## GaSe (gallium(II) selenide) in No. 194, from an initial WZ structure
LDA results
volume: 23.6 Å³/atom
expt.: GaSe (P-6m2): volume 24.14 Å³/atom (diffraction)

## AgTaO₃ (silver tantalate) in No. 167, +4.5% [11̄00] uniaxial strain
SevenNet-0 (machine-learned potential) results
volume: 12.6 Å³/atom
expt.: unstrained AgTaO3 (R3c): volume 12.10 Å³/atom (diffraction)

## BaCuCoF₇ in No. 5
r2SCAN results
largest spin moment on one atom: 3.200 μB

## In2ClBr in P4/mmm
PBEsol results
remark: doubtful
mean electron mass: 0.17 m_e

## zincblende gallium(III) phosphide in No. 216, sheared by +4.5% between the [110] and [001] axes
PET-MAD-S 1.6 (machine-learned potential) results
energy relative to the unstrained cell: 8.172 meV/atom
shear stress: 2.900 GPa

## Co10Pd5Ni in Pm, +2% uniaxial strain along [001]
PBEsol results
lattice constant a: 4.419 Å
lattice constant b: 5.166 Å
lattice constant c: 8.409 Å
density: 10.21 g/cm³
mean distance to the nearest neighbour: 2.456 Å
shortest distance from Pd to its first shell of neighbours: 2.519 Å

## L12 Pt₃Fe in No. 221
optB86b-vdW results
remark: not the ground state
bulk modulus: 240 GPa

## rutile-type chromium(IV) oxide, (110) biaxial strain, ε = -0.8%
PBEsol results
density of states within about 0.2 eV of the Fermi level: 0.264 states/eV per atom
spin polarisation near the Fermi level: 99.98 %
largest spin moment on one atom: 1.993 μB
energy relative to the unstrained cell: 2.710 meV/atom
mean in-plane stress, positive in tension: -5.364 GPa